DFT results

r2SCAN gives rock-salt titanium carbide a volume of 10 Å³ per atom. As measured, it has a volume of 10.13 Å³/atom (diffraction).
r²SCAN+rVV10 predicts that Im-3m Na(100) on Pm-3m BaMoO3(100) has a work of separation of 1.40 J/m², a shortest distance across of 2.48 Å and a contact potential of -0.590 eV.
r²SCAN+rVV10 gives GeSb₂Te₄(0001) [R3̄m] with a Co(111) [Fm3̄m] overlayer (remark: this method failed a lab check: work of separation) a work of separation of 1.35 J/m².
r²SCAN with HSE06 band edges gives a Ti₃Al gate electrode on a-Al₂O₃ (remark: a learned potential made the glass; doubtful) a hole barrier of 4.60 eV.
r²SCAN+rVV10 predicts that Bi₂O₂Se(101) [I4/mmm] with an Au(111) [Fm3̄m] overlayer, lattice match 2 has a shortest distance across of 2.71 Å and an interface dipole of 1.17 eV.
HSE06 + SOC predicts that In0.25Al0.75N/In0.0625Al0.4375Ga0.5N on GaN(0001) has a computed second layer's gap of 3.83 eV.
r²SCAN+rVV10 predicts that AlGaN₂(010) [Pmc2₁] [wurtzite (10-10)] with a Sc₂O₃(100) [Ia3̄] overlayer has a work of separation of 1.11 J/m², a shortest distance across of 1.80 Å and an interface dipole of -0.0995 eV.
r²SCAN+rVV10 predicts that CuAl₂(101) [I4/mcm] with a TiGa₃(001) [I4/mmm] overlayer, lattice match 3 has a work of separation of 2.57 J/m², a shortest distance across of 2.41 Å and a contact potential of -0.400 eV.
r²SCAN+rVV10 gives Fe(110) [Im3̄m] with a Mo(110) [Im3̄m] overlayer, lattice match 4 a work of separation of 5.13 J/m², a shortest distance across of 2.45 Å and a contact potential of -0.0803 eV.
r²SCAN+rVV10 gives BaO(100) [Fm3̄m] with a V₂AlC(0001) [P6₃/mmc] overlayer a shortest distance across of 1.74 Å and an interface dipole of 3.41 eV.
r²SCAN+rVV10 predicts that BaSe(100) [Fm3̄m] with a TiAl(001) [P4/mmm] overlayer, lattice match 2 (remark: this method failed a lab check: work of separation) has a work of separation of 1.24 J/m².
r²SCAN+rVV10 predicts that C(100) [Fd3̄m] with a Cu₂CdGeSe₄(103) [I4̄2m] overlayer, lattice match 2 has a shortest distance across of 1.96 Å.
r²SCAN+rVV10 predicts that Im-3m Nb(110) on Cmce BaB2Se6(001) (remark: this method failed a lab check: work of separation) has a work of separation of 2.51 J/m².
r²SCAN+rVV10 predicts that YScO₃(110) [Pnma] with an Os(101̄1) [P6₃/mmc] overlayer (remark: this method failed a lab check: work of separation) has a work of separation of 1.85 J/m².
r²SCAN+U predicts that CaNi4O8 (space group R-3m) has a density of 4.32 g/cm³ and an energy above competing phases of 24 meV/atom.
a dielectric-dependent hybrid + SOC gives SrGeO₃/Sr₀.₅Pb₀.₅TiO₃, strained to SrTiO₃ (001) a hole barrier from the first layer into the second of -1.06 eV, a computed first layer's gap of 2.21 eV and a computed second layer's gap of 2.54 eV.